Calculated properties

MoPt2-type Pt$_{2}$V / HSE06+D3 / mean atomic volume: 13.9 Å³ per atom; vs experiment: volume 14.39 Å³/atom (diffraction)
L12 Mn3Ir in Pm-3m / HSEsol / mean atomic volume: 14.4 Å³ per atom
CrK$_{2}$O$_{4}$ in #62 / vdW-DF2 / mean atomic volume: 17.5 Å³ per atom; vs experiment: volume 16.84 Å³/atom (diffraction)
alpha-Cd$_{3}$As$_{2}$ in #142 / DFT (LDA) / mean atomic volume: 24.3 Å³ per atom; vs experiment: volume 25.36 Å³/atom (100 K, diffraction)
K2Zn(CN)4 in Fd-3m / r2SCAN0 / mean atomic volume: 22.2 Å³ per atom; vs experiment: volume 22.41 Å³/atom (diffraction)
CeB$_{6}$ in #221 / RPBE / mean atomic volume: 10.2 Å³ per atom; vs experiment: volume 10.11 Å³/atom (100 K, diffraction)
cubic Li$_{2}$S / DFT-r2SCAN / mean atomic volume: 15.4 Å³ per atom; vs experiment: volume 15.62 Å³/atom (diffraction)
Na$_{2}$B$_{8}$O$_{13}$ in #14 / DFT-r2SCAN / mean atomic volume: 10.4 Å³ per atom; vs experiment: volume 10.70 Å³/atom (diffraction)